First-principles data

crystal & space group & case & theory & remark & result & lab value \\
\hline
orthorhombic As$_{2}$SiO$_{5}$ & Cmc2$_{1}$, #36 & - & DFT (PBE) & - & density 3.473 g/cm³; mean distance to the nearest neighbour 1.728 Å; lattice constant a 18.14 Å; lattice constant c 5.400 Å; mean distance from the As site to its 5 nearest neighbours 2.249 Å & - \\
wurtzite aluminum monophosphide & - & - & DFT (PBE) & - & density 2.307 g/cm³; mean distance to the nearest neighbour 2.381 Å; lattice constant a 3.886 Å; lattice constant c 6.380 Å; mean distance from the Al site to its 4 nearest neighbours 2.384 Å & AlP (cubic, F-43m): density 2.4 g/cm³ (300 K) \\
ScAl3N4 & P-43m & - & DFT-LDA & - & density 3.419 g/cm³; mean distance to the nearest neighbour 1.914 Å; lattice constant a 4.454 Å; mean distance from the Sc site to its 4 nearest neighbours 2.028 Å & - \\
tetragonal Sr$_{2}$HfSnO$_{6}$ & I4/m, #87 & - & DFT (r2SCAN) & - & density 7.018 g/cm³; mean distance to the nearest neighbour 2.171 Å; lattice constant a 5.717 Å; lattice constant c 8.230 Å; mean distance from the Sn site to its 6 nearest neighbours 2.057 Å & - \\
TaVSe5 & Cmmm & - & DFT (r2SCAN) & - & density 4.030 g/cm³; mean distance to the nearest neighbour 2.367 Å; lattice constant a 9.467 Å; lattice constant b 11.67 Å; lattice constant c 9.354 Å; mean distance from the Se site to its 2 nearest neighbours 2.406 Å & - \\
wurtzite zinc monoselenide & - & - & DFT (PBEsol) & - & density 5.345 g/cm³; mean distance to the nearest neighbour 2.441 Å; lattice constant a 3.980 Å; lattice constant c 6.540 Å; mean distance from the Zn site to its 4 nearest neighbours 2.442 Å & density 5.266 g/cm³ (wurtzite), a = 3.996, c = 6.53 Å (hexagonal) \\
orthorhombic Pb$_{2}$YInSe$_{5}$ & Cmc2$_{1}$, #36 & - & DFT (PBEsol) & - & density 6.987 g/cm³; mean distance to the nearest neighbour 2.744 Å; lattice constant a 4.102 Å; lattice constant b 18.08 Å; lattice constant c 12.98 Å; mean distance from the Pb site to its 8 nearest neighbours 3.249 Å & - \\
monoclinic hafnium(IV) oxide & P2$_{1}$/c, #14 & - & DFT (PBEsol) & - & density 10.32 g/cm³; mean distance to the nearest neighbour 2.065 Å; lattice constant a 5.078 Å; lattice constant b 5.156 Å; lattice constant c 5.246 Å; β of the conventional cell 99.64 ° & density 10.108 g/cm³ (monoclinic, baddeleyite type, 298 K, X-ray density), a = 5.116, b = 5.172, c = 5.295 Å (on the paper's own axes) \\
rock-salt yttrium monoselenide & Fm$\bar{3}$m, #225 & (001) biaxial strain, ε = -1.2% & DFT (r2SCAN) & - & density 5.962 g/cm³; mean distance to the nearest neighbour 2.845 Å; shortest distance from Y to its first shell of neighbours 2.845 Å; longest distance from Y to its first shell of neighbours 2.888 Å; strain normal to the (001) plane 0.304 % & - \\
orthorhombic MoTl$_{2}$B$_{2}$ & Imm2, #44 & - & DFT (PBEsol) & - & density 10.65 g/cm³; mean distance to the nearest neighbour 2.109 Å; lattice constant a 3.293 Å; lattice constant b 9.043 Å; lattice constant c 5.513 Å; mean distance from the Tl site to its 7 nearest neighbours 2.884 Å & - \\
Ruddlesden-Popper Sr$_{2}$HfO$_{4}$ & - & - & DFT (PBEsol) & - & density 6.612 g/cm³; mean distance to the nearest neighbour 2.149 Å; lattice constant a 4.070 Å; lattice constant c 12.67 Å; mean distance from the Hf site to its 6 nearest neighbours 2.051 Å & - \\
w-aluminium nitride & - & - & DFT (PBE) & - & density 3.179 g/cm³; mean distance to the nearest neighbour 1.906 Å; lattice constant a 3.136 Å; lattice constant c 5.028 Å; mean distance from the N site to its 4 nearest neighbours 1.909 Å & density 3.26 g/cm³ (hexagonal, theoretical), a = 3.111, c = 4.979 Å (wurtzite) \\
monoclinic W$_{2}$Hf$_{2}$S$_{7}$Se & Pm, #6 & - & r2SCAN+D3(BJ) & - & density 7.087 g/cm³; mean distance to the nearest neighbour 2.452 Å; lattice constant a 5.884 Å; lattice constant b 3.320 Å; lattice constant c 12.33 Å; β of the conventional cell 90.20 ° & - \\
hexagonal SiSn & P6$_{3}$mc, #186 & - & DFT-LDA & - & density 4.620 g/cm³; mean distance to the nearest neighbour 2.574 Å; lattice constant a 4.196 Å; lattice constant c 6.920 Å; shortest distance from Sn to another atom 2.574 Å & - \\
AlInNSb & Pmm2 & - & DFT (PBEsol) & - & density 5.644 g/cm³; mean distance to the nearest neighbour 2.185 Å; lattice constant a 3.260 Å; lattice constant b 4.284 Å; lattice constant c 5.847 Å; mean distance from the N site to its 4 nearest neighbours 2.090 Å & - \\
trigonal NbMoSe$_{3}$Te & P3m1, #156 & - & PBE+D3(BJ) & - & density 7.123 g/cm³; mean distance to the nearest neighbour 2.595 Å; lattice constant a 3.392 Å; lattice constant c 12.94 Å; mean distance from the Nb site to its 6 nearest neighbours 2.673 Å & - \\
hexagonal trilithium arsenide & P6/mmm, #191 & - & DFT (PBE) & - & density 1.834 g/cm³; mean distance to the nearest neighbour 2.531 Å; lattice constant a 4.516 Å; lattice constant c 4.909 Å; mean distance from the As site to its 8 nearest neighbours 2.569 Å & Li3As (hexagonal, P63/mmc): density 2.42 g/cm³ (calculated density) \\
CO2 & C2221 & - & DFT (r2SCAN) & - & density 3.111 g/cm³; mean distance to the nearest neighbour 1.379 Å; lattice constant a 3.881 Å; lattice constant b 7.147 Å; lattice constant c 6.775 Å; mean distance from the C site to its 4 nearest neighbours 1.387 Å & CO2 (solid, Pa-3): density 1.568 g/cm³ (solid) \\
TiMo2ReS8 & P-6m2 & - & rev-vdW-DF2 & - & density 5.230 g/cm³; mean distance to the nearest neighbour 2.411 Å; lattice constant a 3.219 Å; lattice constant c 24.15 Å; mean distance from the S site to its 3 nearest neighbours 2.412 Å & - \\
trigonal Mg$_{4}$SeTe$_{3}$ & P3m1, #156 & - & DFT (PBEsol) & - & density 3.687 g/cm³; mean distance to the nearest neighbour 2.700 Å; lattice constant a 4.476 Å; lattice constant c 14.51 Å; mean distance from the Mg site to its 4 nearest neighbours 2.737 Å & - \\
rhombohedral gallium(III) antimonide & R$\bar{3}$m, #166 & - & DFT (PBEsol) & doubtful: the k-mesh, or the interpolation on it, may be too coarse & density 6.942 g/cm³; mean distance to the nearest neighbour 3.143 Å; lattice constant a 3.234 Å; lattice constant c 15.17 Å; mean distance from the Ga site to its 12 nearest neighbours 3.188 Å & GaSb (sphalerite, F-43m): density 5.619 g/cm³ \\
half-Heusler lithium zinc arsenide & F$\bar{4}$3m, #216 & - & DFT (PBEsol) & - & density 4.804 g/cm³; mean distance to the nearest neighbour 2.547 Å; lattice constant a 5.883 Å; mean distance from the As site to its 8 nearest neighbours 2.547 Å & density 4.58 g/cm³ (zincblende), a = 5.924 Å (fluorite) \\
NiCoS2 & P-3m1 & - & DFT (PBEsol) & - & density 6.105 g/cm³; mean distance to the nearest neighbour 2.296 Å; lattice constant a 3.360 Å; lattice constant c 5.057 Å; mean distance from the Co site to its 8 nearest neighbours 2.339 Å & - \\
rhombohedral ScSbTe$_{3}$ & R3m, #160 & - & PBE+D3(BJ) & - & density 6.120 g/cm³; mean distance to the nearest neighbour 2.920 Å; lattice constant a 4.154 Å; lattice constant c 29.94 Å; mean distance from the Sc site to its 6 nearest neighbours 2.923 Å & - \\
hexagonal LuNbSe$_{4}$ & P$\bar{6}$m2, #187 & - & PBE+D3(BJ) & - & density 6.934 g/cm³; mean distance to the nearest neighbour 2.695 Å; lattice constant a 3.528 Å; lattice constant c 12.97 Å; mean distance from the Lu site to its 6 nearest neighbours 2.769 Å & - \\
rock-salt SnSe & Fm-3m & - & rev-vdW-DF2 & - & density 6.000 g/cm³; mean distance to the nearest neighbour 3.013 Å; lattice constant a 6.026 Å; shortest distance from Sn to another atom 3.013 Å & a = 6.02 Å (cF8); SnSe (Pnma): density 6.179 g/cm³ \\
rhombohedral Pb$_{2}$TeS & R$\bar{3}$m, #166 & - & DFT (PBEsol) & - & density 8.128 g/cm³; mean distance to the nearest neighbour 3.033 Å; lattice constant a 4.363 Å; lattice constant c 21.34 Å; mean distance from the Pb site to its 6 nearest neighbours 3.087 Å & - \\
Bi5PSe3Te3 & P3m1 & - & rVV10 & - & density 7.381 g/cm³; mean distance to the nearest neighbour 3.020 Å; lattice constant a 4.319 Å; lattice constant c 23.62 Å; mean distance from the P site to its 3 nearest neighbours 2.824 Å & - \\
trigonal PbZnSSe & P3m1, #156 & - & DFT (PBE) & - & density 5.458 g/cm³; mean distance to the nearest neighbour 2.535 Å; lattice constant a 4.126 Å; lattice constant c 7.914 Å; mean distance from the Pb site to its 4 nearest neighbours 2.906 Å & - \\
Sc4YN5 & R-3m & - & DFT (PBEsol) & - & density 4.785 g/cm³; mean distance to the nearest neighbour 2.264 Å; lattice constant a 3.216 Å; lattice constant c 39.38 Å; mean distance from the Y site to its 6 nearest neighbours 2.355 Å & - \\
monoclinic In$_{3}$GaN$_{4}$ & Cc, #9 & - & DFT (r2SCAN) & - & density 6.733 g/cm³; mean distance to the nearest neighbour 2.052 Å; lattice constant a 6.917 Å; lattice constant b 12.01 Å; lattice constant c 6.560 Å; β of the conventional cell 121.6 ° & - \\
fcc gold & - & - & DFT (PBE) & - & density 18.25 g/cm³; mean distance to the nearest neighbour 2.937 Å; lattice constant a 4.154 Å; mean distance from the Au site to its 12 nearest neighbours 2.937 Å & density 19.3 g/cm³ (fc cubic, 293 K), a = 4.08 Å (fcc) \\